ordered Sc0.75In0.25N (space group #139), neutral nitrogen self-interstitial, 32-atom supercell, referenced to the pure elements by MACE-MPA-0 (machine-learned potential) → formation enthalpy 3.24 eV
In3Te4 (space group #166), neutral tellurium vacancy (6-fold site), cell size N_atoms = 28 by PBE+D3(BJ) → mean density of states in a window of roughly ±0.4 eV centred on EF 0.303 states/eV per atom
WN (space group P63mc), (10-10) surface, 7.5 Å film by r2SCAN+SOC (remark: doubtful: it includes the strain energy of another functional's geometry) → γ_surf 1.43 J/m^2
Al5CuNi (space group #160), neutral nickel antisite on the copper site, cell size N_atoms = 28 by r2SCAN+rVV10 → mean density of states in a window of roughly ±0.4 eV centred on EF 0.374 states/eV per atom
In4AlGa3S4Se4 (space group Pm) by PBE+rVV10L → hole effective mass (harmonic mean over directions) 0.259 m₀
FeSr2H6 (space group #225), (111) face, slab thickness = 8.6 Å by TPSS (remark: doubtful) → E_vac − E_CBM 0.86 eV
ReTa (space group #65), substitutional hafnium impurity at the tantalum site, substitution level 1/16 by GGA-PBEsol (remark: doubtful: it includes the strain energy of another functional's geometry) → substitution energy 0.05 eV
hexagonal GdH3O3, (0001) face, slab thickness = 3.6 Å by GGA-PBE → IP 5.45 eV
yttrium monobromide (space group #164), sheet, 2-layer by r2SCAN+D3(BJ) → energy of cleavage 0.24 J/m^2
Cd4SeS2Te (space group Pm) by Stillinger-Weber (force field) → bulk modulus B0 54 GPa
CrTiC2 (space group #166) by GGA-PBE → mean density of states in a window of roughly ±0.4 eV centred on EF 0.578 states/eV per atom
antimony phosphate (space group #11) by PBE+D3(BJ) → hole effective mass (harmonic mean over directions) 0.880 m₀
zinc metasilicate ilmenite by rigid-ion Morse (force field) → bulk modulus B0 199 GPa [experimental value: bulk modulus 216 GPa (powder, static compression to 12 GPa)]
SrBaNF (space group #160) by PBE+D4 → mean electronic dielectric constant ε∞ 5.184, zero-frequency electronic refractive index (directional average) 2.277
CsMn2P2 (space group I4/mmm), neutral P vacancy, 25-atom cell, from the pure elements by vdW-DF (remark: doubtful: it includes the strain energy of another functional's geometry) → formation enthalpy 2.92 eV
MnP-type WP (space group Pnma), (100) surface, 5.8 Å film by GGA-PBE → γ_surf 2.18 J/m^2
lithium arsenate (space group #31), neutral lithium self-interstitial, 32-atom supercell, referenced to the pure elements by MACE-MPA-0+D3(BJ) (machine-learned potential) → formation enthalpy -1.04 eV
MgTi (space group #221), (110) face, slab thickness = 11.8 Å by PET-OMat-S (machine-learned potential) → γ_surf 1.21 J/m^2
ordered CdS0.5Se0.5 (space group #186), (10-10) face, slab thickness = 3.7 Å by GGA-PBEsol → calculated min. direct gap 1.647 eV
zinc-blende CdSe (space group F-43m), (110) surface, 17.2 Å film by GGA-PBEsol → mean distance to the closest neighbouring atom 2.609 Å, separation of the film's two opposite outermost atomic planes 15.49 Å, min. internuclear distance 2.578 Å
ordered InTe0.5Se0.5 (space group #1), substitutional sulfur impurity at the selenium site (site 3 of 4), substitution level 1/8 by optB86b-vdW (remark: doubtful: it includes the strain energy of another functional's geometry) → substitution energy -0.19 eV
Ru3Ga (space group P63/mmc), (0001) surface, 4.4 Å film by SevenNet-l3i5 (machine-learned potential) → γ_surf 1.98 J/m^2
alpha-quartz silica (space group #154) by GGA-PBEsol → lattice parameter a 4.949 Å, c-axis length 5.442 Å, ρ 2.592 g cm⁻³, mean distance to the closest neighbouring atom 1.621 Å, min. internuclear distance 1.621 Å [experimental value: a = 4.91, c = 5.394 Å (quartz), density 2.65 g/cm³ (α-quartz (low quartz))]
Ta6CN2 (space group #149), neutral nitrogen self-interstitial, 27-atom supercell, referenced to the pure elements by PET-OMAD-S (machine-learned potential) → formation enthalpy -1.29 eV
ordered LiFeP0.5As0.5 (space group #99), neutral lithium antisite on the phosphorus site, cell size N_atoms = 24 by GGA-PBEsol → mean outward displacement of first-shell atoms from the defect site -0.099 Å, maximum host-atom displacement 0.395 Å
ordered Hf0.5Ti0.5S2 (space group #7) by MACE-MPA-0 (machine-learned potential) → atomic volume 18.6 Å^3/atom
2H-TaS2 (space group P63/mmc) by LDA → mean density of states in a window of roughly ±0.2 eV centred on EF 0.762 states/eV per atom
NiClI (space group #160), sheet, 2-layer by PBE+D3(BJ) (remark: doubtful) → vacuum work function 4.68 eV
tetragonal LaC2 (space group I4/mmm), S substituting for C, 1 in 16 by AM05 (remark: doubtful: it includes the strain energy of another functional's geometry) → substitution energy -1.01 eV
ordered Mg0.5Zn0.5SiO3 (space group #146), neutral interstitial fluorine, cell size N_atoms = 40 by revPBE+D3(BJ) → net magnetic moment of the simulation cell (spin only) 1 Bohr magnetons, largest single-site spin moment (m_max) 0.613 Bohr magnetons
theta-alumina (space group #12), (100) face, slab thickness = 5.8 Å by GGA-PBE → E_vac − E_CBM 2.78 eV [experimental value: Al2O3 (amorphous): electron affinity 3 eV]
LiSbTiSnO6 (space group #146) by MACE-MPA-0 (machine-learned potential) → elastic modulus C44 39.73 GPa, ω_max(Γ) of the simulation cell 675.9 1/cm, Poisson's ratio (Voigt–Reuss–Hill average) 0.315, polycrystalline P-wave velocity 5.118 km/s, transverse wave speed cT in a polycrystalline solid 2.661 km/s, ΘD (elastic) 384.3 K